Calculated properties

Formula	Symmetry	System	measured	Theory	Result
Pu2Co	No. 189	(0001) in-plane biaxial strain of +1.2%	unstrained Pu2Co (Fe2P type, P-62m): density 14 g/cm³ (X-ray); unstrained Pu2Co (P-62m): a = 7.763, c = 3.648 Å (X-ray diffraction)	PBEsol	a-axis lattice constant 7.014 Å; unit-cell edge length c 4.083 Å; D_calc 15.66 g/cm³; mean NN distance 2.708 Å; min. Pu–1NN distance 2.608 Å; longest Pu–X distance (X = first-shell neighbor) 3.684 Å
La2Cu2AlGa5	No. 38	-	-	r2SCAN	a-axis lattice constant 6.074 Å; unit-cell parameter b 6.070 Å; unit-cell edge length c 10.39 Å; D_calc 6.766 g/cm³; mean NN distance 2.588 Å; min. Al–1NN distance 2.421 Å
MgSn2O3	No. 12	(001) in-plane biaxial strain of -2%	-	HSE06+D3	a-axis lattice constant 9.620 Å; unit-cell parameter b 5.279 Å; unit-cell edge length c 8.179 Å; D_calc 5.311 g/cm³; mean NN distance 2.051 Å; min. Mg–1NN distance 1.995 Å
Mo3SSe5	No. 8	-	-	r2SCAN+D3(BJ)	a-axis lattice constant 13.04 Å; unit-cell parameter b 3.283 Å; unit-cell edge length c 9.966 Å; D_calc 6.572 g/cm³; mean NN distance 2.482 Å; lattice angle β of the conventional cell 122.1 degrees